DFT results

Formula; Space group; Case; Theory; Remark; Calculated energy gap [eV]; experiment
Cd2CaAs2; P-3m1; -; HSE06@PBE; -; 0.8; -
Hg3Cd3S3TeSe2; P31m; (10-10) facet, slab thickness = 19.3 Å; DFT-PBE; -; 0.5; -
HfZrO4; Pc; -; DFT-PBEsol; -; 3.9; -
Ta6CN2; P312; -; DFT-PBEsol; -; 0.0; -
Zn4TeSe3; P-43m; -; RPBE; -; 1.1; -
NiAs2; -; (111) film, about 10 Å thick, with P for the outermost As; DFT-PBEsol; -; 0.0; -
BiSb3Te6; Cm; (0 1 0) facet, slab thickness = 4.3 Å; DFT-PBEsol; doubtful; 0.7; bulk BiSb3Te6 (alloy, R-3m): band gap = 0.17 eV (FTIR absorption edge)
niobium; -; (0 0 1) facet, slab thickness = 19.6 Å; WC; -; 0.0; bulk Nb (Im-3m): band gap = 0 eV (a metal, no gap)
PbSnCa4O8; P2/m; -; HSE06@PBE; -; 3.2; -
Sn3Si2C4Ge; P1; -; DFT-HSE06; -; 1.2; -
Zr2SrBaO6; I-42m; -; DFT-PBE; -; 3.5; -
hexagonal lanthanum oxysulfide; -; (10-11) facet, slab thickness = 6.2 Å; PBE0@PBE; -; 5.1; -
PdPtSi2; P21/m; (0 1 0) facet, slab thickness = 7.1 Å; DFT-PBE; -; 0.0; -
In6Se5S; Cm; -; HSE06@PBE; -; 1.0; -
Ti3CN2; Immm; -; DFT (LDA); -; 0.0; -
CsI; Fm-3m; (110) surface, 5.4 Å film; HSE06@PBE; -; 4.7; bulk CsI (Pm-3m): optical gap = 5.88 eV (9 K, three-photon spectroscopy)
Li3LaCSe; P3m1; (11-20) surface, 6.1 Å film; DFT-PBEsol; -; 0.9; -
LiNbO3; C2/c; (001) surface, 19.6 Å film; WC; -; 2.8; bulk LiNbO3 (R3c): band gap = 4.0 eV (approximate)
Si3Ge2Sn; P3m1; -; DFT-HSE06; -; 0.7; -
indium phosphide; -; (1 1 0) facet, slab thickness = 10.5 Å; DFT (LDA); -; 0.9; bulk InP (sphalerite, F-43m): band gap = 1.35 eV (at Γ)
Sn2SSe2Te; Pm; -; r2SCAN+rVV10; doubtful: the gap is so narrow that the bands may be crossed or inverted; 0.1; -
BiSbSeTe2; R3m; atomically thin sheet, 1L; DFT-HSE06; -; 1.1; -
GaIn3TeSe3; Cm; atomically thin sheet, 2 layers thick; HSE06@PBE; -; 1.6; -
GaInN2; Pmc21; -; GW (G0W0@PBE); -; 1.2; In0.5Ga0.5N (alloy, wurtzite, P63mc): band gap = 1.75 eV (film, 295 K, optical absorption)